Computed values

Compound; Space group; Case; Functional; Volume [Å³/atom]; experiment
CoNi2; I4/mmm, no. 139; under biaxial strain of -0.5% in the (001) plane; mBEEF; 10.4; -
hafnon (hafnium(IV) silicate); -; under biaxial strain of +1% in the (001) plane; DFT (r2SCAN); 10.9; unstrained HfSiO4 (I41/amd): volume = 10.73 Å³/atom (diffraction)